Calculated properties

formula	space group	case	observed	functional	remark	result
ZrTi2Se6	-	sheet	-	DFT-PBE	doubtful: the cell and its end members may not have kept one structure	energy of mixing from TiSe2 and ZrSe2 as such sheets 15.63 meV/atom
bcc Fe	Im-3m	(110) surface plane, 22.0-Å-thick slab	-	DFT-PBE	-	mean distance to the nearest neighbour 2.457 Å; distance between the film's outermost nuclei 20.08 Å; shortest distance between two atoms 2.455 Å
trigonal CoFeNi	P3m1	neutral Co-on-Fe antisite, periodic cell with 27 atoms	-	DFT-PBE	-	mean outward shift of the defect site's first shell of neighbours -0.009 Å; largest shift of a host atom 0.013 Å
orthorhombic Cl4MnNa2	Pbam	(010) surface plane, 12.0-Å-thick slab	-	PBE+U	-	largest spin moment on one atom 4.635 μB
orthorhombic ordered W0.5Mo0.5N	Pmm2	neutral N vacancy (next to 4 Mo and 2 W), 32-atom cell, chemical potentials of the pure elements	-	DFT-PBE	-	formation energy -0.18 eV
GeSi5N8	I-4	neutral N vacancy (next to 3 Si), 28-atom cell, from the pure elements	-	MACE-MPA-0 (machine-learned potential)	-	formation energy 4.33 eV
trigonal Pt2S2SeTe	P3m1	-	-	PBE+D3(BJ)	-	lattice constant a 3.755 Å; lattice constant c 9.570 Å
tetragonal Al4CuRh	I422	-	-	DFT-PBEsol	-	lattice constant a 5.976 Å; lattice constant c 4.993 Å; density 5.111 g/cm³; mean distance to the nearest neighbour 2.538 Å; shortest distance between two atoms 2.496 Å
cubic F6O4PbZr3	Fm-3m	-	-	SevenNet-0 (machine-learned potential)	-	formation energy -3.28 eV/atom
trigonal N2TaTi	P-3m1	(10-10) surface plane, 7.6-Å-thick slab	-	DFT-PBE	-	work function 4.06 eV
cubic Cd3Pd	Pm-3m	Co atom occupying a Pd lattice site, on 1 of 8 sublattice sites	-	RPBE	doubtful	net spin moment of the cell 1.075 μB; largest spin moment on one atom 1.167 μB
InAlO3	R3c	(11-20) surface, 7.7 Å film	-	DFT-PBEsol	-	surface energy 1.42 J/m2
GeSSe	P2/m	sheet, 5 layers	-	PBE+D3(BJ)	-	work function 5.67 eV
triclinic ordered PbSe0.5Te0.5	P-1	-	PbSe0.5Te0.5 (alloy, Fm-3m): band gap = 0.3 eV (300 K, optical gap)	DFT-r2SCAN	-	calculated smallest direct gap 0.862 eV
monoclinic ordered Zr0.5Ti0.5Cl4	P2	-	-	SevenNet-0+D3(BJ) (machine-learned potential)	-	formation energy -1.84 eV/atom
monoclinic AlInO6Sc2	Cm	-	-	DFT-PBEsol	-	mean distance from In to its 4 nearest neighbours 2.090 Å; mean distance from Al to its 4 nearest neighbours 1.880 Å
tetragonal ordered Ga0.5Al0.5N	P4/mmm	(110) surface plane, 8.3-Å-thick slab	-	SevenNet-0+D3(BJ) (machine-learned potential)	-	surface energy 1.28 J/m2
orthorhombic As2Ga3P	Imm2	(010) surface plane, 5.9-Å-thick slab	-	DFT-PBEsol	-	electron affinity 4.93 eV
Al2SeS	Pmn21	(100) surface, 5.6 Å film	-	DFT-r2SCAN	doubtful: it includes the strain energy of another functional's geometry	surface energy 0.72 J/m2
orthorhombic Ba2H6Pt	Cmce	-	-	AM05	-	formation energy -0.66 eV/atom
K2NiF4-type CrO4Sr2	-	(001) surface plane, 19.1-Å-thick slab	-	DFT-PBE	-	work function 2.66 eV
rhombohedral ClCu3S3Te	R3m	Br atom occupying a Cl lattice site, on 1 of 4 sublattice sites	-	PET-OMAD-S (machine-learned potential)	-	substitution energy 0.32 eV
B1 BaS	-	-	formation enthalpy = -460 kJ/mol (298 K)	PET-MAD-S 1.6 (machine-learned potential)	-	formation energy -2.48 eV/atom
In3Ga3Al2P8	C2	-	-	PET-OMat-S (machine-learned potential)	-	formation energy -0.39 eV/atom
hexagonal GeHfO4	P63mc	Bi atom occupying a Ge lattice site, on 1 of 6 sublattice sites	-	HSE06@PBE	-	calculated widest gap near the Fermi level 3.347 eV; calculated gap between filled and empty levels 1.524 eV; net spin moment of the cell 1 μB; largest spin moment on one atom 0.152 μB
tetragonal HgTe	I-4m2	(100) surface plane, 5.9-Å-thick slab	-	DFT-PBEsol	-	mean distance to the nearest neighbour 2.972 Å; distance between the film's outermost nuclei 3.384 Å; shortest distance between two atoms 2.972 Å
monoclinic IrPdSi4Ti2	Pm	-	-	DFT-PBE	-	density of states within about 0.4 eV of the Fermi level 0.591 states/eV per atom
Ta6SnGe	Pm-3	-	-	DFT-r2SCAN	doubtful	density of states within about 0.4 eV of the Fermi level 0.831 states/eV per atom
orthorhombic MnO4V	Cmmm	(100) surface plane, 9.4-Å-thick slab	-	DFT-PBEsol	-	surface energy 0.86 J/m2
Li3InGa	R3m	(11-20) surface, 6.8 Å film	-	DFT-PBE	-	work function 3.53 eV
6R-CaSi2	R-3m	Sc atom occupying a Ca lattice site, 25% Sc-doped	-	DFT-PBEsol	-	lattice constant a 3.841 Å; lattice constant c 28.59 Å; mean distance from the doped site to its 7 nearest neighbours 2.808 Å; change in volume per atom -4.845 %
monoclinic AlGaO3	Cc	-	AlGaO3 (alloy, R-3c): band gap = 6.45 eV (film, XPS energy-loss onset)	DFT-PBE	-	calculated smallest direct gap 3.374 eV